First-principles data

1. Br1 Ga1 S1 (Pmn2_1): rVV10 (remark: without LO-TO splitting) highest-frequency Γ mode without LO–TO splitting 328 cm^-1
2. chalcopyrite CdGeP2, -0.5% uniaxial strain along [001]: optB88-vdW (remark: without LO-TO splitting) highest-frequency Γ mode without LO–TO splitting 355 cm^-1
3. Zr3SeS5 (R3), +0.5% biaxial strain in the (0001) plane: PET-OMAD-S+D3(BJ) (machine-learned potential) (remark: without LO-TO splitting) highest-frequency Γ mode without LO–TO splitting 333 cm^-1
4. In2 N4 Zn1 Zr1 (I-4): r2SCAN+D3(BJ) (remark: without LO-TO splitting) highest-frequency Γ mode without LO–TO splitting 691 cm^-1
5. SrYGa4 (I-4m2): HSE (remark: without LO-TO splitting) highest-frequency Γ mode without LO–TO splitting 251 cm^-1
6. ordered Cd0.4Hg0.6S0.4Te0.6 (R3m): PET-OMAD-S+D3(BJ) (machine-learned potential) (remark: without LO-TO splitting) highest-frequency Γ mode without LO–TO splitting 290 cm^-1
7. Ru1 V2 W1 (Fm-3m), at 3 GPa: SG4 (remark: without LO-TO splitting) highest-frequency Γ mode without LO–TO splitting 277 cm^-1
8. SrAcGaO4 (I4mm), on the lattice of SrAcAlO4: GGA-PBEsol (remark: without LO-TO splitting) highest-frequency Γ mode without LO–TO splitting 683 cm^-1
9. BaTiP2O8 (P-3m1): HSE (remark: without LO-TO splitting) highest-frequency Γ mode without LO–TO splitting 1225 cm^-1
10. 8H-SiC: r2SCAN+D4 (remark: without LO-TO splitting) highest-frequency Γ mode without LO–TO splitting 971 cm^-1 [measured: SiC (3C (zinc blende), F-43m): highest zone-centre phonon = 797.5 cm⁻¹ (292 K, FTIR reflectance)]
11. Mg3ZnO4 (P-6m2), at 3 GPa: GGA-PBEsol (remark: without LO-TO splitting) highest-frequency Γ mode without LO–TO splitting 584 cm^-1
12. C1 La1 N2 O2 Y1 (P3m1): HISS+SOC (remark: without LO-TO splitting) highest-frequency Γ mode without LO–TO splitting 2196 cm^-1